Calculated properties

At the LDA level, CuAu-ordered GaAlAs2 [P-4m2] (at 1 GPa) shows a theoretical Eg^dir of 0.954 eV.

At the HSE06 level, CuO3Si [Pmma] (remark: not the ground state) shows a largest local magnetic moment (spin contribution) of 0.777 Bohr magnetons.

According to PET-OMat-S (machine-learned potential), intermetallic NbPd2 [Immm] ((100)-plane biaxial strain: -1%) has a wavenumber of the lowest-lying optical phonon at the Brillouin zone centre (negative if imaginary) of 131.4 cm^-1.

At the HISS level, Al5C3N [P63mc] (uniaxial strain ε = -0.5% along [11-20]) shows a theoretical Eg^dir of 2.905 eV.

At the r²SCAN level, AsCaCdPSr [Cmc21] shows a hole effective mass (harmonic mean over directions) of 0.373 mₑ and a highest Γ-point phonon frequency of the simulation cell of 275.7 cm^-1.

According to MACE-MPA-0 (machine-learned potential), Cd3SSe2 [P3m1] has a wavenumber of the lowest-lying optical phonon at the Brillouin zone centre (negative if imaginary) of 21.23 cm^-1.

According to optB86b-vdW, NiAs-type IrSn [P63/mmc] (at 1.5 GPa) has a volume per atom of 19.4 Å^3/atom. As measured, IrSn (P63/mmc) at ambient pressure has a volume of 19.05 Å³/atom (diffraction).

According to LAK, CaSc2AlO [P4/mmm] has an E_f of -1.43 eV per atom.

At the PBEsol+SOC level, tin silicide (Sn3Si5) [R3m] shows a DOS within ~0.2 eV of EF of 0.186 states/eV per atom.

According to BLYP, intermetallic Ir2CdAl [P4/mmm] (lattice fixed to that of Ir2ZnAl) has a theoretical band gap of 0.00 eV.

At the r²SCAN level, Ag2S3Sc2Se [C2] (remark: doubtful) shows a hole effective mass (harmonic mean over directions) of 1.416 mₑ.

At the r²SCAN level, Ti3MoSi2 [Fmm2] (+2% uniaxial strain along [010], other dimensions held) shows a DOS within ~0.2 eV of EF of 0.755 states/eV per atom, an E_strain of 6.308 meV/atom and a tension-positive uniaxial stress of 6.399 GPa.

According to r²SCAN, scandium niobium phosphide (ScNbP2) [R-3m] has a volume per atom of 17.2 Å^3/atom.

According to MACE-MPA-0 (machine-learned potential), titanium hafnium carbide (TiHfC2) [R-3m] (lattice fixed to that of TiVC2) has a wavenumber of the lowest-lying optical phonon at the Brillouin zone centre (negative if imaginary) of 258.5 cm^-1.

According to DD-PBE0, Ag2AlInS3Se [P1] has a theoretical band gap of 2.13 eV.

At the PBEsol level, Pd6AgAu3Sn2 [Cm] shows a lattice parameter along the a axis of 8.352 Å, a b of 7.595 Å, a length of lattice vector c of 6.456 Å, a density ρ of 13.49 g/cm³, a mean nearest-neighbour (NN) spacing of 2.767 Å and an angle between the a and c axes of the conventional cell of 108.8 degrees.

According to r²SCAN, Cu2S3Si [Cmc21] (remark: without LO-TO splitting) has a highest optical phonon frequency at Γ of 554 cm^-1.

At the PBEsol level, BaVNiAs2 [I-4m2] shows a volume per atom of 20.2 Å^3/atom.

At the r²SCAN level, magnesium copper indium sulfide (MgCu2In2S5) [Cm] shows a theoretical band gap of 0.42 eV.

At the r²SCAN level, γ''-NbNi3 [I4/mmm] (uniaxial strain ε = +0.5% along [110]) shows a volume per atom of 12.1 Å^3/atom. Experimentally, unstrained NbNi3 (I4/mmm) has a volume of 12.14 Å³/atom (diffraction).

At the SevenNet-l3i5 (machine-learned potential) level, Be2Bi3SbSi2 [C2] shows a volume per atom of 27.5 Å^3/atom.

At the r²SCAN level, Ta5V [Cmmm] (+2.25% biaxial strain in the (010) plane, other dimensions held) shows a mean nearest-neighbour (NN) spacing of 2.800 Å, a shortest Ta–neighbor distance in the first coordination shell of 2.752 Å and a first-shell Ta bond distance (max.) of 3.454 Å.

According to optB86b-vdW, BiSbSSe2 [Cm] has a hole effective mass (harmonic mean over directions) of 0.601 mₑ.

At the optB88-vdW level, yttrium copper silver carbide (Y2CuAgC) [P4/mmm] shows a volume per atom of 19.1 Å^3/atom.